## GaInO3 (P63/mmc)
PBE results
hole effective mass (harmonic mean over directions): 1.598 mₑ

## scandium tantalate (P21)
PBEsol results
remark: doubtful
hole effective mass (harmonic mean over directions): 3.362 mₑ

## MgCd2SeTe2 (P3m1)
PBEsol results
hole effective mass (harmonic mean over directions): 0.211 mₑ
G_VRH: 14.06 GPa
isotropic Young's modulus in the Voigt–Reuss–Hill (VRH) scheme: 37.95 GPa
elastic stiffness constant C11: 66.24 GPa
elastic stiffness constant C12: 33.27 GPa

## alpha-copper gallium oxide
WC results
remark: doubtful
hole effective mass (harmonic mean over directions): 1.039 mₑ

## CrFeO3 (R32)
PBE results
remark: doubtful
hole effective mass (harmonic mean over directions): 2.797 mₑ

## defect chalcopyrite cadmium gallium selenide (I-4)
PBEsol results
hole effective mass (harmonic mean over directions): 0.268 mₑ

## Ba2ZrTiO6 (Fm-3m), ε_biax = +1.5% in the (001) plane
PBEsol results
remark: doubtful
hole effective mass (harmonic mean over directions): 1.218 mₑ

## Mg3Zn3Al4N8 (C2)
r2SCAN results
remark: doubtful
hole effective mass (harmonic mean over directions): 1.162 mₑ

## Sc3InN4 (R-3m)
PBE results
hole effective mass (harmonic mean over directions): 0.402 mₑ

## Hf2ZrSiO8 (I-4m2), +0.75% biaxial strain in the (001) plane
vdW-DF-cx results
hole effective mass (harmonic mean over directions): 3.256 mₑ

## 3R-molybdenum disulfide (R3m), ε_biax = +1% in the (0001) plane
PBE+D3(BJ) results
hole effective mass (harmonic mean over directions): 0.635 mₑ
strain energy E_s: 2.758 meV atom⁻¹
average in-plane normal stress (+ tensile, − compressive): 2.735 GPa
observed: unstrained MoS2 (2H, P63/mmc): hole mass = 0.8 m_e (in the basal plane, 20 K, ARPES)

## Ba2SrTi3O9 (Cmmm), external pressure of 20 GPa
PBE results
hole effective mass (harmonic mean over directions): 1.058 mₑ

## ordered Mg0.5Zn0.5Se (R-3m)
PBE results
remark: doubtful
hole effective mass (harmonic mean over directions): 0.572 mₑ

## ZnPb3O4 (P4mm), +1% [100] uniaxial strain, lateral dimensions fixed
PBE+D3(BJ) results
hole effective mass (harmonic mean over directions): 2.250 mₑ
strain energy E_s: 0.335 meV atom⁻¹
uniaxial tensile stress (negative in compression): 0.856 GPa

## Mg3Zr2O7 (Cmc21)
PBEsol results
remark: doubtful
hole effective mass (harmonic mean over directions): 2.708 mₑ

## ordered InSe0.75S0.25 (P3m1)
revPBE+D3(BJ) results
hole effective mass (harmonic mean over directions): 0.157 mₑ

## ordered Ge1.5Si1.5N4 (P-6), +3% [0001] uniaxial strain, lateral dimensions fixed
PBEsol results
hole effective mass (harmonic mean over directions): 1.198 mₑ
uniaxial tensile stress (negative in compression): 12.94 GPa

## chalcopyrite zinc silicon arsenide, (100)-plane biaxial strain: -3%, cell clamped out of plane
mBJ results
hole effective mass (harmonic mean over directions): 0.244 mₑ

## La3AgGeS7 (P63), ε_biax = -2% in the (0001) plane
PBE results
hole effective mass (harmonic mean over directions): 0.989 mₑ
strain energy E_s: 5.533 meV atom⁻¹
average in-plane normal stress (+ tensile, − compressive): -1.767 GPa

## AgFeC2O6 (R-3)
PBE results
remark: not the ground state
hole effective mass (harmonic mean over directions): 2.309 mₑ
G_VRH: 26.77 GPa
isotropic Young's modulus in the Voigt–Reuss–Hill (VRH) scheme: 71.17 GPa
elastic stiffness constant C11: 162.3 GPa
elastic stiffness constant C12: 62.60 GPa
elastic stiffness constant C13: 45.66 GPa

## Ag2Al2SeS3 (C2), +3% biaxial strain in the (001) plane, other dimensions held
PBEsol results
hole effective mass (harmonic mean over directions): 0.537 mₑ
strain energy E_s: 17.14 meV atom⁻¹
average in-plane normal stress (+ tensile, − compressive): 4.079 GPa

## ScGaSi2O7 (C2)
PBE results
hole effective mass (harmonic mean over directions): 2.236 mₑ
G_VRH: 68.67 GPa
isotropic Young's modulus in the Voigt–Reuss–Hill (VRH) scheme: 180.3 GPa
Poisson's ratio ν_H in the Hill approximation: 0.313
isotropic aggregate V_P: 8.123 km s⁻¹

## La2YLuO6 (P3m1), +1.5% strain applied along the [11-20] axis
revPBE results
remark: doubtful
hole effective mass (harmonic mean over directions): 3.362 mₑ

## Cu2Cd3P10 (R3m)
WC results
hole effective mass (harmonic mean over directions): 0.306 mₑ